- Ta3S5 (No. 1): r2SCAN shear modulus μ 68.9 GPa, E 168 GPa, Poisson ratio 0.22, crystal density 8.05 g cm⁻³, bulk modulus under hydrostatic loading 94.6 GPa, universal anisotropy factor AU 0.31
- Bi2CuSbO6 (P21/c): r2SCAN density-of-states mass of conduction electrons 1.7 m_0, electron effective density of states (Nc) at room temperature 5.4e+19 cm⁻³, gap to the next-higher conduction band 0.00 eV, hole effective mass 7.2 m_0, mh* (DOS) 11 m_0, effective density of states at the valence band edge at room temperature 8.9e+20 cm⁻³
- RbAg2F5 (No. 15): r2SCAN electron effective mass along an axis tilted 22 degrees from [101] 0.91 m_0, electron effective mass along the b axis 1.4 m_0, electron effective mass along an axis tilted 5 degrees from [10−1] 14 m_0
- Ti2VFe (No. 123): r2SCAN elastic constant C11 261 GPa, elastic constant C12 63.4 GPa, elastic constant C13 103 GPa, elastic constant C33 260 GPa, elastic constant C44 69.9 GPa, elastic constant C66 65.6 GPa
- ZnGaON (Pmc21): r2SCAN atomic volume 12 A^3/atom
- SrLa2GeN (P4/mmm): r2SCAN+rVV10 electric field gradient (EFG) Vzz at nitrogen nuclei 1.89 ×10²¹ V/m², EFG asymmetry parameter η at the N site 0.00, size of the N NMR quadrupolar coupling CQ 0.934 MHz, highest-frequency N NQR line 0.701 MHz
- Y6PdP2Se3 (C2/m): r2SCAN ΔHf -1.8 eV/atom
- Cs2Li2NpSe4 (No. 12): r2SCAN+rVV10 magnitude of the Np spin magnetic moment with spin-orbit coupling 2.89 Bohr magnetons
- Zr3AuP (Cmcm): r2SCAN resistivity–mean free path product along the worst axis 25.5 ×10⁻¹⁶ Ω m²
- CaC2 (No. 71): r2SCAN energy above the ground-state hull 97 meV/atom, cohesion energy 5.91 eV/atom, crystal density 2.17 g cm⁻³ [expt.: CaC2 (tetragonal, I4/mmm): density = 2.22 g/cm³ (298 K)]
- Sc2Cu2Sn (No. 127): r2SCAN scandium 3d occupation number per atom 2.0, occupied Sc 3d band center relative to the Fermi level -1.96 eV, copper 3d occupation number per atom 9.7, occupied Cu 3d band center relative to the Fermi level -3.54 eV, tin 5s occupation number per atom 1.5, occupied Sn 5s band center relative to the Fermi level -7.89 eV
- V5Si (Cmmm): r2SCAN dNN(V–V) 2.51 Å, closest V–Si contact distance 2.59 Å
- AgAu2Zn5 (I4/mmm): r2SCAN closest Au–Zn contact distance 2.68 Å, closest Ag–Zn contact distance 2.71 Å, dNN(Zn–Zn) 2.71 Å
- La3Mg3Pd2In (No. 189): r2SCAN (remark: metallic, and in good metals electrons carry most of the heat) B/G ratio 2.37, longitudinal wave velocity 3.86 km s⁻¹, shear wave velocity 2.01 km s⁻¹, mean acoustic wave velocity 2.25 km s⁻¹, ΘD 228 K, κph,min 0.51 W/m-K
- CaCu4As3 (No. 123): r2SCAN crystal density 6.46 g cm⁻³
- Bi2Ta6O19 (No. 193): HSE06 calculated energy band gap 0.0 eV
- Fr(NH3)2NH2 (No. 20): r2SCAN+rVV10 effective mass of holes in the b direction 4.2 m_0, c-axis hole mass mh,c 10 m_0, effective hole mass parallel to a 14 m_0
- Ba2AlAsSe5 (No. 62): r2SCAN + SOC spin splitting of the valence band 0.00 meV, α (VB spin splitting) 0.00 eV Å, conduction-electron spin splitting 0.00 meV, conduction-band spin-splitting coefficient α 0.00 eV Å
- C2H5NaO6P2Zn (P21/c): r2SCAN+rVV10 average electron effective mass 0.71 m_0
- Ba3CaTc2N6 (No. 164): r2SCAN average QTAIM atomic volume of Ba 26.8 Å³, average QTAIM atomic volume of Ca 12.0 Å³, average QTAIM atomic volume of Tc 21.7 Å³, average QTAIM atomic volume of N 18.2 Å³
- spherocobaltite (CoCO3): GW (G0W0@r2SCAN) calculated smallest direct gap 4.24 eV, calculated energy gap including spin-orbit interaction 4.10 eV, quasiparticle weight at the valence band maximum 0.70, QP renormalization factor Z_CBM 0.70
- Ca5PdAg2 (No. 55): r2SCAN resistivity–mean free path product along the worst axis 33.8 ×10⁻¹⁶ Ω m²
- CeTe (No. 221): r2SCAN+rVV10 cerium site moment 1.47 Bohr magnetons [expt.: CeTe (Fm-3m): ordered moment = 0.3 μB (for Ce)]
- Sc6MgPd5 (Immm): r2SCAN 450 nm reflectance 30 %, 550 nm reflectance 40 %, 633 nm reflectance 52 %, 650 nm reflectance 54 %
- La3Au2Ge4 (No. 12): r2SCAN ε2 at 3 eV excluding the intraband (Drude) term 13, ε2 at 5 eV excluding the intraband (Drude) term 9.4
- K2Y2USe6 (No. 12): r2SCAN+rVV10 net magnetization 0.0 μ_B/atom
- Mg2Cu2In (C2/m): r2SCAN intraband plasma frequency 6.55 eV, Fermi velocity vF (rms) 10.4 ×10⁵ m/s, resistivity–mean free path product (ρλ) 12.6 ×10⁻¹⁶ Ω m², min. plasma freq. 5.30 eV, max. plasma freq. 7.72 eV, product of resistivity and electron mean free path along the most favourable axis 9.57 ×10⁻¹⁶ Ω m²
- Ho2Cu2In (P4/mbm): r2SCAN width of the energy range where the principal components of Re ε differ in sign 0.00 eV, mean interband ε″ (800–2500 nm) 32
- K3Na(SeO3)2 (No. 164): r2SCAN density-of-states mass of conduction electrons 1.9 m_0, electron effective density of states (Nc) at room temperature 6.6e+19 cm⁻³, gap to the next-higher conduction band 0.73 eV, hole effective mass 11 m_0, mh* (DOS) 10 m_0, effective density of states at the valence band edge at room temperature 7.9e+20 cm⁻³
- BaFe2(P2O7)F2 (No. 59): r2SCAN+U shifted to the HSE06 gap direct absorption onset at α = 1 μm⁻¹ 4.26 eV, calculated onset energy in excess of the band gap Eg 0.11 eV, direct absorption onset at α = 10 μm⁻¹ 7.17 eV, 589 nm absorption coefficient due to k-conserving transitions 0.00 per μm, ideal PCE at 0.5 μm absorber thickness (direct transitions only) 0.0 %
- Al2(B3O7)(OH) (No. 62): r2SCAN atomic volume 12 A^3/atom [expt.: volume = 12.45 Å³/atom (293 K, diffraction)]
- Ta3Mo2Pt (No. 123): r2SCAN closest Ta–Mo contact distance 2.73 Å, closest Ta–Pt contact distance 2.82 Å